Calculated properties

- CdS2Zn (P3m1): HSE06 theoretical minimum direct band gap 2.594 eV
- α-quartz silicon dioxide (P3_121), +2% biaxial (0001) strain at constant perpendicular cell length: PBE theoretical minimum direct band gap 5.853 eV; vs measured: unstrained SiO2 (P42/mnm): optical gap 8.75 eV (single crystal, 290 K, optical absorption threshold)
- cadmium(II) sulfide (F-43m), at the lattice parameters of CdSe: HSE06@PBE theoretical minimum direct band gap 1.690 eV; vs measured: unstrained CdS (sphalerite, F-43m): band gap 2.42 eV (298 K)
- ReO3-type tungstic oxide: GW (G0W0@PBEsol) theoretical minimum direct band gap 2.278 eV; vs measured: WO3 (P21/c): smallest direct gap 3.5 eV (direct optical gap, photoelectrochemical)
- CuAlSSe (R3m): WC (remark: doubtful: the gap is so narrow that the bands may be crossed or inverted) theoretical minimum direct band gap 0.087 eV
- defect chalcopyrite zinc gallium selenide, +3% biaxial (001) strain at constant perpendicular cell length: PBE theoretical minimum direct band gap 1.202 eV; vs measured: unstrained ZnGa2Se4 (defect chalcopyrite, I-4): band gap 2.2 eV (298 K, approximate)
- KLaO6Ti2 (Amm2): r2SCAN theoretical minimum direct band gap 2.914 eV
- HfO8Si2Ti (I-4m2), at the lattice parameters of HfSnSi2O8: HSE06 theoretical minimum direct band gap 4.084 eV
- GeSiC2 (P-6m2): LDA theoretical minimum direct band gap 1.554 eV
- PbTe3Zr (P4mm): HSE06@PBE theoretical minimum direct band gap 1.280 eV
- AlCu2GaO4 (P-3m1): PBE theoretical minimum direct band gap 1.837 eV
- CsLi3S2 (P-3m1), +2% biaxial (0001) strain at constant perpendicular cell length: GW (G0W0@LDA) theoretical minimum direct band gap 4.619 eV
- InN4Y3 (R-3m), uniaxial [0001] strain of -1.6%: r2SCAN0 theoretical minimum direct band gap 3.550 eV
- GaInS2 (P-6m2): PBE+D3(BJ) theoretical minimum direct band gap 1.013 eV
- GeSb2Se4, sheet: PBEsol (remark: doubtful: the gap is so narrow that the bands may be crossed or inverted) theoretical minimum direct band gap 0.376 eV
- CaF6Pd (R-3), (0001) in-plane biaxial strain of -1%: HSE06@PBE theoretical minimum direct band gap 4.511 eV